First-principles data

compound	symmetry	case	experiment	method	remark	result
BaCuF4	I4/mcm, tetragonal	temperature: 300	-	Boltzmann equation in PET-OMat, on a structure that the potential relaxed and DFT didn't	-	mean ratio of phonon linewidth to phonon frequency at 300 K from the Boltzmann equation with MLIP force constants 6.49 %; proportion of lattice thermal conductivity due to interband phonon tunnelling at 300 K (Boltzmann transport, machine-learned interatomic potential) 16.05 %; relative contribution of four-phonon processes to the scattering of heat-carrying modes at 300 K, from the Boltzmann transport equation with a machine-learned potential 21.3 %; mean free path above which phonons carry half of the heat at 300 K (Boltzmann transport, machine-learned potential) 16.2 nm
sulvanite Cu3VS4	-	-	-	r²SCAN+rVV10	-	bulk modulus B0 50 GPa
FeAu2RhO4	P2/m, monoclinic	-	-	r²SCAN+U	-	shear modulus G 48 GPa; Young's modulus (Y) 131 GPa
Cs3CdGaS4	P2_12_12_1, orthorhombic	temperature: 300	-	r2SCAN meta-GGA	-	phonon thermal conductivity κph in the direction where it is highest, from the Boltzmann equation with r2SCAN at 300 K 0.48 W/mK; direction-averaged phonon thermal conductivity of the isotopically pure crystal at 300 K from the Boltzmann transport equation with r2SCAN 0.33 W/mK; four-phonon contribution to the total scattering rate of heat-carrying phonons at 300 K (BTE, r2SCAN) 13.1 %; Λ at κ_cum/κL = 0.5 (r2SCAN phonon BTE, 300 K) 4.9 nm; lattice contribution to the thermal conductivity along a at 300 K (Boltzmann transport, r2SCAN functional) 0.24 W/mK; κph(300 K) parallel to b from the Peierls–Boltzmann equation at the r²SCAN level 0.48 W/mK
CdSb2I2	R-3m, rhombohedral	-	-	r²SCAN+D4	-	volume per atom 36.8 Å³ per atom
AlHfTe3	R-3	-	-	r2SCAN meta-GGA	-	net magnetization 0.00 μB/atom
Si3F10	P1, triclinic	-	-	HSE06 hybrid DFT	-	net magnetization 0.00 μB/atom
Sb2O2ClF	Pc, monoclinic	-	-	r²SCAN+rVV10	-	enthalpy of formation -1.62 eV/atom
lead metatantalate	P4/mmm, tetragonal	-	-	r2SCAN meta-GGA	-	theoretical density 8.86 g cm⁻³; signed distance to the hull of all other phases (positive above) 36 meV atom⁻¹; E_coh 6.71 eV/atom
TiTaNb2C2N2	R-3m, rhombohedral	-	-	r2SCAN meta-GGA	-	enthalpy of formation -1.10 eV/atom
RuSeS	P2_13, cubic	temperature: 300, mass of: Ru, mass: 192.2	-	Boltzmann equation in the hybrid HSE06, with Ru's mass set to 192.2	-	average κL at 300 K (HSE06 BTE, one element's mass modified) 31.73 W/mK; lattice thermal conductivity along the most conductive direction at 300 K from the Boltzmann transport equation (HSE06, atomic mass of one element changed) 31.73 W/mK; lattice thermal conductivity along the least conductive direction at 300 K (BTE, HSE06, atomic mass of one element changed) 31.73 W/mK; κph along the most conductive direction divided by κph along the least conductive at 300 K (Peierls–Boltzmann equation, HSE06, one element's mass artificially changed) 1.00; HSE06-BTE mean phonon thermal conductivity κph at 300 K with no isotope disorder and the mass of one element substituted 35.58 W/mK; HSE06-BTE average phonon linewidth normalized by frequency at 300 K with mass substitution on one element 0.24 %
Sc5As4Te	Immm	-	-	the Boltzmann equation for a metal (on r²SCAN's electron-phonon coupling, with PBEsol's spin-orbit correction)	-	electron mean free path λ at 300 K (r2SCAN, with any SOC correction) 15.7 nm; r2SCAN electron-phonon resistivity at 300 K, SOC-corrected where applicable 20.94 μΩ·cm; line resistivity at 8 nm linewidth and 300 K (square cross-section, r2SCAN with any spin-orbit coupling correction) 34.9 μΩ·cm; τ_Drude (300 K, r2SCAN, SOC-corrected where applicable) 24.7 fs; ratio of the largest to the smallest principal resistivity 1.77; electron-phonon resistivity at 300 K along the direction of highest conductivity 17.45 μΩ·cm
nickel dioxide	C2/m, monoclinic	-	-	Meep, on r²SCAN with the gap of HSE06	-	extinction ratio of the wire-grid polariser at a wavelength of 365 nm 46.0 dB; wire-grid polarizer transmittance at 365 nm 58 %
MgHBr	R-3m	(0001) surface	-	r²SCAN+rVV10	-	E_surf 0.10 J/m2
HfZrO	P31m, trigonal	(11-22)-oriented surface	-	r2SCAN meta-GGA	-	E_surf 1.92 J/m2
TiO(NO3)2	P21/m	-	-	at 0 K, the Pockels tensor	-	largest component of the clamped Pockels tensor 0.00 pm/V; best-direction ratio of clamped n³r to the dielectric constant along the field 0.00 pm/V; largest product of refractive index cubed and clamped Pockels coefficient 0.00 pm/V
ScVCrSn	F-43m, cubic	-	-	r2SCAN meta-GGA	-	net magnetization 0.00 μB/atom
Ge3SeS5	P31m, trigonal	-	-	r²SCAN+rVV10	-	volume per atom 20.4 Å³ per atom
W3MoS8	P-6m2	-	Mo0.25W0.75S2 (alloy, P63/mmc): optical gap = 1.9 eV (1 layer, reflectance contrast at room temperature)	HSE06 hybrid DFT	-	calculated Eg 1.31 eV
Cs2RbAg2GaS4	P2_1/c, monoclinic	-	-	HSE06 hybrid DFT	-	calculated smallest direct gap 3.18 eV
Zn4Ga2As3I5	Pmm2, orthorhombic	-	-	r2SCAN meta-GGA	-	volume per atom 29.5 Å³ per atom
NbTe3Br	C2/c, monoclinic	temperature: 600, bands: hse06, carriers: electrons, doping: 19	-	strained cells' stresses (r²SCAN+rVV10)	-	P-wave modulus (AMSET input) 34 GPa
Ba2BiAlS5	Pnma	-	-	r²SCAN with the gap of HSE06, with independent particles	-	extinction coefficient k of the film at 248 nm 1.25; optical constant n of the film at a wavelength of 248 nm 2.78
Li2CaSn2Te4	R-3m, rhombohedral	-	-	r²SCAN+rVV10	without LO-TO splitting	highest-frequency Γ mode without LO–TO splitting 308 cm-1
SiP4SeCl2	P2_1/c, monoclinic	-	-	r²SCAN+rVV10	-	theoretical density 2.40 g cm⁻³; signed distance to the hull of all other phases (positive above) 44 meV atom⁻¹; E_coh 3.56 eV/atom
Ti2Be3Si	Pmna, orthorhombic	-	-	r2SCAN meta-GGA	-	net magnetization 0.00 μB/atom
SrNb2O4	Pbcm, orthorhombic	-	-	r²SCANh	-	net magnetization 0.00 μB/atom
ZnBe3Te4	I-42m, tetragonal	-	-	r²SCAN+rVV10	-	theoretical density 5.25 g cm⁻³; signed distance to the hull of all other phases (positive above) 9 meV atom⁻¹; E_coh 3.38 eV/atom
Be3CrN4	P-43m, cubic	-	-	r2SCAN meta-GGA	-	enthalpy of formation -0.84 eV/atom
YTiSi	P4/nmm, tetragonal	start: PBEsol	-	G0W0@PBEsol	-	electron lifetime at 2 eV (G0W0 on PBEsol) 3.3 fs; electron λ_inel (2 eV, G₀W₀ on PBEsol) 0.8 nm; hole lifetime at 2 eV (G0W0 on PBEsol) 3.0 fs; inelastic mean free path λh for holes at 2 eV from one-shot GW with a PBEsol starting point 0.7 nm; electron λ_inel (5 eV, G₀W₀ on PBEsol) 0.4 nm
polonium dioxide	P4_2/mmc, tetragonal	-	PoO2 (Fm-3m): volume = 14.93 Å³/atom (diffraction)	r2SCAN meta-GGA	-	volume per atom 15.7 Å³ per atom
BaXeF8	P422, tetragonal	element: F	-	an NMR calculation (GIPAW in r²SCAN-L, calibrated on measured shifts)	-	mean ¹⁹F NMR shift 163 ppm